Simulation summary

optB88-vdW run on tetragonal PtHgSeTe in P4/mmm, on the lattice of PtPbSeTe finished: electronic DOS in a window of about ±0.2 eV centered on the Fermi energy = 0.617 states/eV per atom, average Fermi velocity = 7.487 10⁵ m/s
GGA-PBEsol run on rhombohedral AlB3N2P2 in R3m, at 3 GPa finished: computed energy gap = 0.57 eV
GGA-PBE run on trigonal Al2NP in P3m1, +2.4% biaxial strain in the (0001) plane finished: lowest optical phonon frequency at Γ (imaginary shown as negative) = 143.6 cm⁻¹
SCAN run on cubic aluminum phosphide in F-43m, on the lattice of AlAs finished: computed lowest direct bandgap = 2.918 eV [experiment: unstrained AlP (F-43m): smallest direct gap = 3.62 eV (experimental value from Madelung's handbook)]
LDA run on monoclinic ordered GaP0.5As0.5 in Pm, Pm order with 44% unlike pairs finished: volume per atom = 20.8 A^3/atom
revPBE run on baddeleyite-type titanium dioxide in P21/c, -1% biaxial strain in the (010) plane finished: volume per atom = 10.0 A^3/atom [experiment: unstrained TiO2 (P21/c): volume = 8.68 Å³/atom (diffraction)]
r²SCAN run on wurtzite InP in P63mc finished: lowest optical phonon frequency at Γ (imaginary shown as negative) = 53.93 cm⁻¹
GGA-PBE run on rhombohedral Co4NiSi10 in R-3m, -4.5% biaxial strain in the (10-10) plane, other dimensions held finished: electronic DOS in a window of about ±0.4 eV centered on the Fermi energy = 0.259 states/eV per atom, strain energy Es = 75.29 meV per atom, average in-plane stress (tensile positive) = -23.04 GPa
PET-OMat-S (machine-learned potential) run on In3GaAl2N6 in Cm, -1% uniaxial strain along [100] finished: strain energy Es = 0.866 meV per atom, stress along the uniaxial loading direction (positive for tension) = -2.053 GPa
GGA-PBE run on tetragonal Ca2Sb in I4/mmm finished: volume per atom = 32.2 A^3/atom [experiment: Ca2Sb (I4mm): volume = 30.04 Å³/atom (diffraction)]
WC run on cubic zirconia in Fm-3m, at 7.5 GPa finished: reciprocal of the direction-averaged inverse hole effective mass = 0.704 m_e
GFN1-xTB (tight binding) run on hexagonal GaB3N2P2 in P-6m2 finished: volume per atom = 13.5 A^3/atom
GGA-PBEsol run on trigonal ordered In0.5Ga0.5N in P3m1, +3% biaxial strain in the (0001) plane finished: computed energy gap = 0.23 eV [experiment: In0.5Ga0.5N (alloy, wurtzite, P63mc): band gap = 1.75 eV (film, 295 K, optical absorption)]
GGA-PBEsol run on monoclinic MgMnSeTe in Pm, +1% uniaxial strain along [001] finished: magnetic moment = 0.00 μ_B/atom
MACE-MPA-0 (machine-learned potential) run on hexagonal Co2IrNiAs2 in P-62m, +2% biaxial strain in the (0001) plane (remark: doubtful: it relaxed to a cell whose proportions differ from the given one's by over 8%) finished: volume per atom = 13.4 A^3/atom
GGA-PBE run on rhombohedral Co3Ge2S2 in R-3m, +2.4% uniaxial strain along [0001] finished: computed energy gap = 0.00 eV